First-principles data

* MgZn2O3 (P3m1): LDA volume 11.5 A^3/atom
* rock salt TiC (Fm3̄m): PBE total DOS at the Fermi energy 0.153 states/eV per atom, average Fermi velocity 5.721 10⁵ m/s
* orthorhombic Ti₂SiGe (Pmmm), +2.4% (100) biaxial strain: PBE longest Si–X distance (X = first-shell neighbor) 2.992 Å, out-of-plane strain normal to (100) -2.112 %
* rhombohedral Cs₄HfZrI₁₂ (R3̄m), -2% (101̄0) biaxial strain: PBEsol out-of-plane strain normal to (101̄0) 1.534 %
* hcp Cd (P6₃/mmc), -3% (101̄0) biaxial strain: CHGNet 0.3.0 (machine-learned potential) volume 22.5 A^3/atom; vs experimental value: unstrained Cd (P63/mmc): volume 21.59 Å³/atom (diffraction)
* Si8C3Ge5 (Cm): PET-OMat-S (machine-learned potential) heat of formation 0.29 eV atom⁻¹
* rhombohedral HAsTe₃ (R3̄): RPBE+D3 (remark: doubtful: it includes the strain energy of another functional's geometry) heat of formation 0.29 eV atom⁻¹
* InGaAs2 (P3m1): PBEsol mass per unit volume 5.452 g/cm³, mean nearest-neighbour distance 2.517 Å, unit-cell parameter a 4.143 Å, c lattice constant 13.70 Å, As-site bond length averaged over the 4 nearest neighbours 2.549 Å